Calculated properties

We ran DFT-PBEsol on YTaBi<sub>2</sub>O<sub>8</sub> (space group Cmm2, No. 35) and found that its cell volume per atom is 14 Å^3/atom.
We ran rSCAN on Sc<sub>2</sub>AlSe (space group R3m, No. 160) and found that its mean density of states in a window of roughly ±0.2 eV centred on E<sub>F</sub> is 0.612 states/eV per atom and its avg. Fermi velocity v<sub>F</sub> is 3.153 10⁵ m/s.
When Se (space group C2221) (-1% uniaxial strain along [010]) is calculated with QSGW, the calculated smallest direct gap is 2.364 eV. Experimentally, unstrained Se (P3221) has a smallest direct gap of 1.95 eV (at an unstated temperature).
We ran rMS-RPBEl on Sn3CuAg2 (space group R-3c) and found that its mean density of states in a window of roughly ±0.4 eV centred on E<sub>F</sub> is 0.364 states/eV per atom.
We ran DFT-PBEsol on FeMn<sub>2</sub>PtNi<sub>4</sub> (space group Pmmm, No. 47) (remark: not the ground state; doubtful: it relaxed to a cell whose proportions differ from the given one's by over 8%; without LO-TO splitting) and found that its maximum zone-center phonon frequency (no LO-TO splitting) is 287 cm-1.
We ran r2SCAN+D3(BJ) on HfZrSnS6 (space group R-3) and found that its average electron effective mass is 0.57 m_0.
When Sc<sub>3</sub>S<sub>2</sub> (space group R-3m, No. 166) (-4.5% (10-10) biaxial strain) is calculated with SCAN (remark: doubtful: the average over energy may be far from the value at the Fermi level itself, and can even change the other way), the mean density of states in a window of roughly ±0.2 eV centred on E<sub>F</sub> is 0.832 states/eV per atom.
When Au<sub>2</sub>LiSb (space group P4/mmm, No. 123) is calculated with PET-MAD-S 1.6 (machine-learned potential), the modulus of rigidity (Hill average) is 16.99 GPa, the modulus of elasticity (Hill average) is 47.72 GPa, the elastic modulus C<sub>11</sub> is 85.20 GPa, the elastic modulus C<sub>12</sub> is 77.31 GPa, the elastic modulus C<sub>13</sub> is 73.62 GPa and the elastic modulus C<sub>33</sub> is 157.6 GPa.
When SrSi<sub>4</sub>O<sub>9</sub> (space group P-6c2, No. 188) is calculated with SevenNet-l3i5 (machine-learned potential) (remark: without LO-TO splitting), the maximum zone-center phonon frequency (no LO-TO splitting) is 1129 cm-1.
When HfV2N (space group P4/nmm) is calculated with DFT-HSE06, the cell volume per atom is 13 Å^3/atom.
When Ga5Al2N7 (space group Imm2) (Imm2 order with 48% unlike pairs) is calculated with DFT-HSE06 (remark: doubtful: it includes the strain energy of another functional's geometry), the energy measured from that of the Imm2 ordering with an unlike-pair fraction of 29% is -1.894 meV per atom.
We ran r2SCAN+D3(BJ) on SbAs<sub>3</sub>Se<sub>2</sub>Te<sub>4</sub> (space group Pm, No. 6) and found that its 50th-percentile optical transition energy is 1.896 eV.
When SrAg<sub>3</sub> (space group Pnma, No. 62) is calculated with DFT-PBEsol, the lowest zone-centre optic mode frequency (negative when imaginary) is -30.09 cm-1.
When LaLu<sub>2</sub>O<sub>4</sub> (space group Cmcm, No. 63) is calculated with DFT-HSE06, the cell volume per atom is 14 Å^3/atom.
When MnCrF<sub>5</sub> (space group C2/c, No. 15) is calculated with DFT-HSE06, the cell volume per atom is 13 Å^3/atom. In experiments on it, the volume is 13.26 Å³/atom (diffraction).
When ScSn<sub>2</sub>TaO<sub>6</sub> (space group P4/mmm, No. 123) is calculated with MACE-MPA-0 (machine-learned potential), the formation energy per atom is -2.4 eV atom⁻¹.
We ran DFT-HSE06 on WTeO<sub>6</sub> (space group P-3, No. 147) and found that its calculated band-gap energy is 3.0 eV.
We ran r2SCAN+D3(BJ) on Bi2STe2 (space group P2/m) and found that its average nearest-neighbor distance at the 6-coordinate Bi site is 3.072 angstrom.
We ran PBEsol+D3 on SbO<sub>2</sub> (antimony tetroxide) (space group C2/c, No. 15) (lattice parameters set to BiO<sub>2</sub> values) and found that its calculated band-gap energy is 1.5 eV. Experimentally, unstrained SbO2 (phase not stated) has an optical gap of 2.95 eV (UV spectroscopy).
We ran rev-vdW-DF2 on Ag2WBr6 (space group R-3, #148) (biaxially strained by +1.5% in the (0001) plane) and found that its strain energy E<sub>s</sub> is 1.762 meV per atom and its ⟨σ<sub>∥</sub>⟩ (tension positive) is 0.762 GPa.
When AgZn<sub>5</sub> (space group P4/mmm, No. 123) is calculated with SOGGA, the mean density of states in a window of roughly ±0.2 eV centred on E<sub>F</sub> is 0.266 states/eV per atom and the total-energy difference E − E_P-62m is 53.04 meV per atom.
When Pt<sub>2</sub>Pb<sub>5</sub> (space group R-3m, No. 166) is calculated with PET-OMAD-S (machine-learned potential), the cell volume per atom is 27 Å^3/atom.
We ran DFT-PBEsol on Fe<sub>6</sub>AlGe<sub>2</sub> (space group P-62m, No. 189) and found that its formation energy per atom is -0.1 eV atom⁻¹.
We ran r2SCAN+rVV10 on Ca<sub>4</sub>Ni<sub>4</sub>Cd (space group C2/m, No. 12) and found that its mean density of states in a window of roughly ±0.2 eV centred on E<sub>F</sub> is 0.499 states/eV per atom.
We ran DFT-HSE06 on RbSrCl3 (space group R-3) and found that its calculated band-gap energy is 6.6 eV.
We ran DFT-HSE06 on Sn2TiO4 (space group P42/mbc) and found that its calculated band-gap energy is 2.1 eV. Measurements on it find a band gap of 1.5 eV (powder, surface photovoltage spectroscopy).
When Ti<sub>5</sub>MoFe<sub>6</sub> (space group Immm, No. 71) (+3.6% axial strain in the [100] direction) is calculated with DFT-PBEsol, the cell volume per atom is 13 Å^3/atom.
We ran SevenNet-l3i5 (machine-learned potential) on Ti<sub>3</sub>Pt<sub>2</sub>NiSi<sub>3</sub> (space group Cm, No. 8) and found that its S-wave velocity of the polycrystalline material is 2.463 km s⁻¹ and its Θ<sub>D</sub> (elastic) is 327.4 K.
We ran MS-B86bl on SnTe (space group P63/mmc) and found that its formation energy per atom is -0.2 eV atom⁻¹. Experiment gives SnTe (NaCl structure (B1), Fm-3m) a formation enthalpy of -61.2 kJ/mol (298 K).
We ran mBEEF on IrAl<sub>8</sub> (space group I4/mmm, No. 139) (P = 20 GPa) and found that its cell volume per atom is 13 Å^3/atom.
We ran DFT-r2SCAN on Ga4AlBAs6 (space group P3m1) and found that its cell volume per atom is 21 Å^3/atom.
We ran DFT-PBEsol on CaMn2P2 (space group I4/mmm) (+0.5% biaxial strain in the (001) plane) and found that its unit cell dimension a is 3.831 angstrom, its c-axis lattice parameter is 9.831 angstrom, its mass per unit volume is 4.878 g/cc, its ⟨d<sub>NN</sub>⟩ is 2.386 angstrom, its shortest bond length from Ca to its first coordination sphere is 3.011 angstrom and its maximum first-shell bond length around calcium is 3.116 angstrom.